VCr2 [Fd-3m] by MACE-MPA-0 (machine-learned potential) → atomic volume 13 Å³ per atom
CdO [Fm-3m] by DFT (LDA) → atomic volume 13 Å³ per atom; vs experiment: volume = 12.94 Å³/atom (diffraction)
ordered Hf0.75Ti0.25O2 [C2/m], -2.4% isotropic strain within the (001) plane by SevenNet-0 (machine-learned potential) → E_strained − E_unstrained 12.19 meV atom⁻¹, avg. in-plane stress (+ = tension) -6.654 GPa
Y3MoRu4 [P4/mmm] by TM → theoretical band gap E_g 0.0 eV
Al3PSb2 [I-4m2], -4.5% isotropic strain within the (001) plane by hybrid DFT (HSE06) → theoretical band gap E_g 1.2 eV
LiLa2AuO2Te2 [P-4m2] by DFT (r2SCAN) → lowest q = 0 optical phonon frequency ν_opt (minus sign if imaginary) 31.62 cm^-1, average ε_∞ 7.639, directionally averaged long-wavelength refractive index 2.764
HfAgCuIn [F-43m] by hybrid DFT (HSE06) (remark: doubtful: it includes the strain energy of another functional's geometry) → E_form -0.1 eV atom⁻¹
ReIn [P6/mmm] by hybrid DFT (HSE06) (remark: without LO-TO splitting) → maximum zone-center phonon frequency (no LO-TO splitting) 253 cm^-1
Cu2In [Fd-3m] by SCAN → theoretical band gap E_g 0.0 eV
LaZrZn6 [P-6m2] by DFT (PBEsol) → elastic stiffness constant C33 150.1 GPa, elastic stiffness constant C44 35.54 GPa, Poisson's ratio (Voigt–Reuss–Hill average) 0.363, polycrystalline longitudinal elastic wave velocity v_l 4.087 km s⁻¹, transverse sound velocity v_t of the polycrystalline aggregate 1.893 km s⁻¹, Debye temperature Θ_D from the average sound velocity 243.2 K
HfNi3 [Pm-3m] by DFT (PBEsol) → mean Fermi speed 1.430 10⁵ m/s, G_VRH 86.78 GPa, Young's modulus (Voigt–Reuss–Hill average) 227.6 GPa, elastic stiffness constant C11 292.6 GPa, elastic stiffness constant C12 155.1 GPa, elastic stiffness constant C44 101.4 GPa
ZrV3Co2 [Fmm2] by MACE-MPA-0 (machine-learned potential) → Debye temperature Θ_D from the average sound velocity 271.0 K
Ag4TeS7 [P1] by hybrid DFT (HSE06) → theoretical band gap E_g 2.1 eV
Hf2SnAs3 [P-4m2], constrained to the Hf2GeAs3 lattice by BEEF-vdW → electronic density of states near the Fermi level (within about 0.2 eV) 0.279 states/eV per atom
Na2HgBr3Cl [Amm2] by PET-OMAD-S+D3(BJ) (machine-learned potential) → bulk modulus B 19 GPa
TiNb2Co [Imm2] by DFT (r2SCAN) → calculated density 7.634 g/cm³, average nearest-neighbor distance 2.661 angstrom, lattice parameter along the a axis 3.165 angstrom, cell parameter along the b axis 4.513 angstrom, c lattice constant 8.914 angstrom, average distance from the Nb site to its first coordination shell 2.864 angstrom
BiSO [I4/mmm] by DFT (PBEsol) → atomic volume 19 Å³ per atom
BaCoNiAs2 [I-4m2] by SevenNet-0 (machine-learned potential) → elastic stiffness constant C44 24.40 GPa, Poisson's ratio (Voigt–Reuss–Hill average) 0.364, polycrystalline longitudinal elastic wave velocity v_l 3.806 km s⁻¹, transverse sound velocity v_t of the polycrystalline aggregate 1.762 km s⁻¹, Debye temperature Θ_D from the average sound velocity 217.1 K
Pb2MnI6 [P-31m] by r2SCAN+rVV10 → atomic volume 40 Å³ per atom
YScPdPt [Amm2] by DFT (r2SCAN) → EPC constant λ 0.326, mean free path l_e of conduction electrons at 300 K 6.912 nm
ordered InAs0.25P0.25Sb0.5 [Cm], under +3.6% shear between [010] and [100] by r2SCAN0 (remark: doubtful: the step to a band edge, which was taken from another method's bands, may not hold here) → theoretical band gap E_g 1.2 eV
Ag4Sn [I4/m] by DFT (r2SCAN) → theoretical band gap E_g 0.0 eV
Sr2TlInBr5Cl [P1] by evGW@r2SCAN → theoretical direct band gap 6.157 eV
Cu2CdSnSe3Te [Cm], -1.5% biaxial strain in the (010) plane by DFT (r2SCAN) (remark: doubtful: the gap is so narrow that the bands may be crossed or inverted) → theoretical direct band gap 0.036 eV